According to PBEsol+DMFT, 1T-VSe2 (P-3m1) (+0.8% biaxial strain in the (0001) plane) has a largest paramagnetic-state d-shell local moment at long times of 0.659 Bohr magnetons, a largest instantaneous d-shell magnetic moment of 1.939 Bohr magnetons and a quasiparticle mass renormalization of 1.639. According to r²SCAN, In₃GaAs₃Sb (Pm) (remark: without LO-TO splitting) has a highest Γ-point phonon frequency of 223 cm^-1. At the AM05 level, Na3CuCl4 (I-42m) shows a calculated E_g (direct) of 2.051 eV. At the HSE06+BSE level, Ba₃GaO₄F (I4/mcm) shows an E_b^exc of the direct-exciton ground state of 0.584 eV and a refractive index n at 589 nm with electron-hole interaction of 1.995. According to PBEsol, K2NaBi (P63/mmc) has a cell volume per atom of 38.8 Å3/atom. At the PET-OMat-S (machine-learned potential) level, InAlS₂ (C2/c) shows a min. optical phonon freq. at Γ (imag. as negative) of 39.08 cm^-1. According to PBEsol, LiInO₂ (R3m) has a calculated energy band gap of 2.15 eV. As measured, LiInO2 (tetragonal, I41/amd) has a band gap of 4.0 eV (powder, UV-vis diffuse reflectance). At the PET-OMAD-S+D3(BJ) (machine-learned potential) level, AlBAs₂ (P-4m2) (+0.5% equibiaxial strain in (001)) shows a strain energy of 0.417 meV atom⁻¹ and an average of the two in-plane principal stresses (tension taken as positive) of 0.758 GPa. According to PBEsol, SbScF₆ (R-3) (remark: doubtful) has an electron band mass of 1.10 m_e. At the r²SCAN level, Ag2GeTeO6 (R3) shows a cell volume per atom of 12.9 Å3/atom. At the r²SCAN level, Fe₂Pt₃Co (C2/m) shows a calculated energy band gap of 0.00 eV. According to HSE06, Mg₃Sc₄Ru (P4/mmm) has a density of electronic states g(E) within roughly 0.2 eV on either side of the Fermi level of 0.391 states/eV per atom, a G_VRH of 39.69 GPa, an aggregate Young's modulus Y (VRH) of 98.10 GPa, a C11 of 150.2 GPa, a C12 of 15.16 GPa and a C13 of 43.50 GPa.